Computed values

1. MoCrC2 (P63/mmc): PET-OMat-S (machine-learned potential) compression modulus 349 GPa
2. ordered Zr0.5Ti0.5O2 (P21/m): DFT-PBE a-axis lattice constant 5.353 Å, lattice parameter b 3.444 Å, c-axis lattice parameter 7.427 Å, ρ_calc 5.059 g/cm3, average nearest-neighbour interatomic distance 1.980 Å, interaxial angle β in the conventional cell 103.2 deg [expt.: Zr0.5Ti0.5O2 (orthorhombic, Pbcn): density = 5.15 g/cm³ (theoretical density from unit cell)]
3. KGaSe2 (I-42d), (001) biaxial strain, ε = +2.4%: DFT-PBEsol mean atomic volume 28.7 Å³ per atom
4. Al4NPAs2 (R3m), at 6 gigapascals: DFT-r2SCAN a-axis lattice constant 3.681 Å, c-axis lattice parameter 36.48 Å, ρ_calc 3.523 g/cm3, average nearest-neighbour interatomic distance 2.183 Å, shortest center-to-vertex distance in the As coordination polyhedron 2.329 Å, largest As–ligand distance in the first coordination shell 2.387 Å
5. Hg8S5Se3 (P3m1), +0.8% uniaxial strain along [0001]: DFT-PBEsol a-axis lattice constant 4.218 Å, c-axis lattice parameter 27.91 Å, ρ_calc 7.730 g/cm3, average nearest-neighbour interatomic distance 2.571 Å, shortest center-to-vertex distance in the Hg coordination polyhedron 2.540 Å, largest Hg–ligand distance in the first coordination shell 2.666 Å
6. ordered W0.5Mo0.5N (Imm2), ε_[010] = +2.4%, uniaxial: MACE-MPA-0 (machine-learned potential) energy relative to the unstrained structure 14.33 meV atom⁻¹, axial stress under uniaxial loading (tensile positive) 19.26 GPa
7. Cs2TiCl6 (Fm-3m), shear strain of +2.25% between the [110] and [001] directions: DFT-PBEsol average nearest-neighbour interatomic distance 2.615 Å, shortest center-to-vertex distance in the Cl coordination polyhedron 2.340 Å, largest Cl–ligand distance in the first coordination shell 2.340 Å
8. EuSrHfZrO6 (F-43m), at 2 GPa: DFT-PBE a-axis lattice constant 8.272 Å, ρ_calc 7.104 g/cm3, average nearest-neighbour interatomic distance 2.234 Å, shortest center-to-vertex distance in the Zr coordination polyhedron 2.077 Å, largest Zr–ligand distance in the first coordination shell 2.077 Å, ΔV/V0 -1.215 %
9. Pd2CoNi (P3m1): DFT (LDA) magnetic moment 0.78 μB per atom
10. CuPt-ordered InGaAs2 (R3m): DFT-PBEsol G_Hill 32.25 GPa, Hill-averaged Young's modulus 82.14 GPa, total-energy difference E − E_P3m1 -10.52 meV atom⁻¹, ν_VRH 0.274, Vickers hardness (empirical model) 4.870 GPa, vL (polycrystal) 4.352 km/s
11. Ta2Nb2VMoN6 (P-6), ε_[0001] = +3%, uniaxial: DFT-r2SCAN strain averaged over the two transverse directions -0.610 %
12. ordered Zr0.5Hf0.5N (Pmmn), ε_[010] = -2.25%, uniaxial: DFT-PBE electronic density of states near the Fermi level (within about 0.2 eV) 0.252 states/eV per atom, energy relative to the unstrained structure 9.666 meV atom⁻¹, axial stress under uniaxial loading (tensile positive) -11.52 GPa
13. BeHgS2 (R3m): MACE-MPA-0 (machine-learned potential) G_Hill 24.32 GPa, Hill-averaged Young's modulus 64.50 GPa, c11 85.17 GPa, c12 39.55 GPa, c13 45.02 GPa, c33 144.3 GPa
14. ordered Mg0.5Zn0.5In2O4 (F-43m): PW91 electron band mass 0.19 m₀
15. Ni2NBr (P-4m2): DFT-PBE (remark: doubtful: it includes the strain energy of another functional's geometry) formation energy per atom 0.23 eV atom⁻¹
16. Sc3Y2N5 (I4/mmm), fixed Sc3In2N5 cell: WC calculated energy gap 0.00 eV
17. 4H-ZnS, (10-10) biaxial strain, ε = +0.8%: PET-OMat-S+D3(BJ) (machine-learned potential) mean atomic volume 19.7 Å³ per atom [expt.: unstrained ZnS (4-layer polytype, P63mc): volume = 19.81 Å³/atom (diffraction)]
18. La2Sb (I4/mmm), on the lattice of Ca2Sb: LDA (VWN) electronic density of states near the Fermi level (within about 0.2 eV) 1.387 states/eV per atom
19. IrNiSi (Pnma): DFT-PBE largest on-site spin moment 0.000 μ_B
20. ordered Al2Mg0.5Zn0.5O4 (F-43m), (111) biaxial strain, ε = +1%: rigid-ion Morse (force field) mean atomic volume 9.5 Å³ per atom
21. monoclinic HfO2 (P21/c): DFT-PBE calculated direct band gap 4.186 eV [expt.: smallest direct gap = 5.61 eV (monoclinic, powder, 300 K, diffuse reflectance)]
22. BaScVO4 (Cmcm): PBE+U magnetic moment 0.00 μB per atom
23. Pt3PdSi4 (Pm), (100) in-plane biaxial strain of +2.4%, no out-of-plane cell relaxation: DFT-PBEsol average nearest-neighbour interatomic distance 2.436 Å, shortest center-to-vertex distance in the Pd coordination polyhedron 2.437 Å, largest Pd–ligand distance in the first coordination shell 2.974 Å
24. ordered Sc0.75In0.25N (R-3m), (0001) biaxial strain, ε = +1.6%: DFT-PBE lattice strain Δd/d0 of the (0001) planes -0.751 %
25. MoReS3Te (P3m1): DFT-PBE (remark: doubtful: it includes the strain energy of another functional's geometry) formation energy per atom -0.38 eV atom⁻¹
26. KMg2Ga (F-43m): DFT-r2SCAN mean atomic volume 25.9 Å³ per atom
27. Sr2AlTaO6 (P4/mmm), +0.5% biaxial strain in the (001) plane: DFT-PBE (remark: doubtful) reciprocal of the direction-averaged inverse hole effective mass 1.412 m₀
28. Ge5SiN8 (F-43m): SevenNet-0 (machine-learned potential) mean atomic volume 9.9 Å³ per atom
29. rocksalt HfN: rSCAN mean atomic volume 11.4 Å³ per atom [expt.: volume = 11.53 Å³/atom (diffraction)]
30. ZnSiN2 (P-6m2), at 12 gigapascals: r²SCAN+D3(BJ) electronic density of states near the Fermi level (within about 0.2 eV) 0.236 states/eV per atom, mean Fermi speed 5.494 10⁵ m/s
31. B2AlP2Sb (P3m1): DFT-PBE electron band mass 0.37 m₀
32. HfSe3, sheet: DFT-PBEsol average nearest-neighbour interatomic distance 2.543 Å, vertical distance between the top and bottom atoms 6.079 Å, a-axis lattice constant 3.693 Å, lattice parameter b 5.359 Å, average distance from the Se site to its 4 nearest neighbors 2.720 Å